When a sheet of WSeTe (strained +2.4% along both in-plane axes) is calculated with GGA-PBE, the ionization potential (IP) is 4.9 eV. When Bi5AsSe3Te3 (P3m1) is calculated with r²SCAN+rVV10, the isotropic shear modulus μ (Hill approximation) is 21.93 GPa, the E_Hill is 54.79 GPa, the C11 is 84.64 GPa, the C12 is 24.03 GPa, the C13 is 23.98 GPa and the C33 is 38.49 GPa. We ran r²SCAN on Al2Sc2InGa2N7 (Imm2) and found that its electron effective mass is 0.59 m0. When a sheet of HfS2 is calculated with HSE06@PBE, the electron affinity χ is 4.7 eV. When La2BiTiO6 (Fm-3m) is calculated with LDA, the ΔHf is -2.8 eV per atom. We ran HSE06@PBE on BaH2 (Fm-3m) and found that its calculated VBM–CBM gap is 2.2 eV. When Co3Ir (P-6m2) (+2% biaxial strain parallel to (0001)) is calculated with PET-OMat-S (machine-learned potential), the V/N is 12 Å3/atom. We ran MACE-MPA-0 (machine-learned potential) on Ni3CoB2 (C2) and found that its isotropic shear modulus μ (Hill approximation) is 102.2 GPa, its E_Hill is 269.4 GPa, its νH is 0.317, its speed of sound (longitudinal, polycrystalline) is 6.869 km/s, its S-wave velocity of the polycrystalline material is 3.554 km/s and its Debye temperature derived from elastic moduli is 574.3 K. When NiCrSe2 (P-3m1) is calculated with GGA-PBE, the total magnetic moment per atom is 0.6 μ_B/atom. When rutile VO2 (P4_2/mnm) is calculated with GGA-PBE, the V/N is 10 Å3/atom. In experiments on it, the volume is 9.77 Å³/atom (diffraction). When Ga5InP3As3 (P3m1) (under an applied pressure of 1.5 GPa) is calculated with WC, the hole effective mass (harmonic mean over directions) is 0.103 m0. When TiHfO4 (Pmmm) (-3.6% uniaxial deformation along [100], cell otherwise fixed) is calculated with r²SCAN, the average nearest-neighbour interatomic distance is 1.973 Å, the shortest center-to-vertex distance in the Ti coordination polyhedron is 1.948 Å and the longest Ti–X distance (X = first-shell neighbor) is 2.033 Å. We ran GFN1-xTB (tight binding) on SiC7 (P-43m) and found that its minimum optical phonon frequency ω_min at the Γ point (imaginary modes negative) is 498.4 cm^-1. We ran WC on ZnSe (Fm-3m) (remark: doubtful: it includes the strain energy of another functional's geometry) and found that its total energy per atom referenced to the zinc-blende (B3) structure is 255.1 meV/atom. When B6N5P (Cm) (+1.6% biaxial strain parallel to (001)) is calculated with rev-vdW-DF2, the longest B–X distance (X = first-shell neighbor) is 1.503 Å and the strain perpendicular to the (001) plane is -3.791 %. We ran GGA-PBE on FeSi (C2/m) and found that its minimum nearest-neighbour distance for Fe is 2.330 Å. We ran SevenNet-0 (machine-learned potential) on Cd3Y (Fm-3m) (remark: without LO-TO splitting) and found that its highest optical phonon frequency at Γ is 127 cm^-1. We ran LDA on SnSi4Ge5 (I-4m2) (remark: without LO-TO splitting) and found that its highest optical phonon frequency at Γ is 404 cm^-1. When PtSnS4 (C2/m) (fixed SnPtSe4 cell) is calculated with PBE+D3(BJ), the calculated VBM–CBM gap is 0.6 eV. When AlGa2N3 (Immm) is calculated with r²SCAN, the Debye temperature derived from elastic moduli is 842.4 K. We ran GGA-PBEsol on Sn4GeSi7 (Cm) and found that its V/N is 25 Å3/atom. We ran revTPSS on CrB4 (Immm) (remark: doubtful: it includes the strain energy of another functional's geometry) and found that its ΔHf is -0.3 eV per atom. We ran HSEsol on SnSSe (P-3m1) (fixed ZrSSe cell) and found that its calculated lowest direct band-gap energy E_dir is 1.523 eV. We ran SevenNet-l3i5 (machine-learned potential) on Ga5P4As (Imm2) and found that its minimum optical phonon frequency ω_min at the Γ point (imaginary modes negative) is 70.76 cm^-1.